DFT results

At the evGW0@r²SCAN level, monoclinic gold(III) bromide (P2₁/c) shows a calculated direct gap Eg,dir of 2.334 eV.

At the MACE-MPA-0 (machine-learned potential) level, tetragonal ErHf₂Ga₄ intermetallic (I4/mmm) (remark: without LO-TO splitting) shows a highest optical phonon frequency at Γ of 197 cm⁻¹.

At the PET-OMat-S (machine-learned potential) level, tetragonal Y₂HfZrRh₁₂ intermetallic (I4/mmm) shows an atomic volume of 15.9 Å3/atom.

At the PBEsol level, trigonal Sc₆O₆SeS₂ (P3̄1m) shows a polycrystalline shear modulus in the Voigt-Reuss-Hill approximation of 76.38 GPa, a VRH Young's modulus of 194.8 GPa, a C11 of 235.7 GPa, a C12 of 104.0 GPa and a C13 of 94.64 GPa.

At the MACE-MPA-0 (machine-learned potential) level, hexagonal Y₂HfTaZn₁₂ intermetallic (P6̄m2) shows a polycrystalline shear modulus in the Voigt-Reuss-Hill approximation of 33.84 GPa, a VRH Young's modulus of 89.10 GPa, a C11 of 115.0 GPa, a C12 of 65.61 GPa, a C13 of 54.12 GPa and a C33 of 153.1 GPa.

According to N12, monoclinic zirconium vanadium germanide Zr₂V₂Ge₃ (C2/m) (remark: doubtful: it includes the strain energy of another functional's geometry) has an E_f of -0.50 eV atom⁻¹.

At the rev-vdW-DF2 level, SiBr3 (R-3) (on the lattice of SiI3) shows a C11 of 0.95 GPa, a C12 of -1.10 GPa, a C13 of -0.20 GPa, a C33 of 4.90 GPa and a C44 of 0.98 GPa.

According to PBEsol, Pt4GeSe5 (R-3m) has an atomic volume of 18.2 Å3/atom.

According to PBEsol, tetragonal Nb₃W₄Mo intermetallic (P4/mmm) (remark: doubtful: two programs disagree under PBEsol) has a 589 nm refractive index of 3.439 and an imaginary part of the refractive index at 589 nm of 3.682.

At the LDA level, wurtzite zinc telluride shows an atomic volume of 26.7 Å3/atom. Measurements on it find a volume of 27.59 Å³/atom (diffraction).

At the BEEF-vdW level, hexagonal NiMn₄C₂As (P6̄m2) shows a magnetization M of 1.13 μB per atom.

At the non-SCC DFTB (tight binding) level, hexagonal silica (P6₃22) (-0.8% strain applied along the [0001] axis) shows an E_strain of 0.669 meV atom⁻¹ and a uniaxial stress (+ tensile, − compressive) of -1.802 GPa.

According to LDA, monoclinic C₂N₂O₆S₂ (C2/c) (at 6 gigapascals) has a calculated direct gap Eg,dir of 3.586 eV.

At the PBEsol level, CrCo4Ga3 (P4/mmm) shows an atomic volume of 11.4 Å3/atom.

According to MACE-MPA-0 (machine-learned potential), Li3Ag2Cu (Amm2) (-3% biaxial strain in the (001) plane) has an atomic volume of 15.3 Å3/atom.

According to r2SCAN, tetragonal Ca₅Au₄Ga intermetallic (P4/mmm) has an E_f of -0.75 eV atom⁻¹.

At the TM level, rhombohedral PtIrGe₂Si₂ (R3̄m) (ε_biax = +2.4% in the (0001) plane) shows a density of states within about 0.2 eV of the Fermi energy of 0.243 states/eV per atom.

According to PBEsol+SOC, tetragonal MnCuZn₆ intermetallic (P4/mmm) (ε_biax = +3% in the (001) plane) has a magnetization M of 0.37 μB per atom.

At the PBEsol level, Li2PbSnS2Se2 (P-421m) (remark: doubtful) shows an orientationally averaged effective hole mass (harmonic average) of 0.586 m_e.

According to r2SCAN, trigonal Mg₆Ca₃Sb₂PAs₃ (P31m) has a conduction-band effective mass of 0.37 m_e.

According to r2SCAN, orthorhombic yttrium nickel carbide YNi₂C₂ (Fddd) has a calculated band gap Eg of 0.00 eV.

At the PBEsol+SOC level, tetragonal Sc₅MnPd₄ intermetallic (P4/mmm) (ferromagnetic) shows a magnetization M of 0.09 μB per atom.

At the r2SCAN level, monoclinic magnesium zinc chloride MgZn₂Cl₆ (C2/m) ((001) in-plane biaxial strain of -2.25%, no out-of-plane cell relaxation) shows a calculated band gap Eg of 5.15 eV.

At the r2SCAN level, Ba2ZnGa (Imm2) (remark: doubtful) shows a density of states within about 0.2 eV of the Fermi energy of 0.688 states/eV per atom.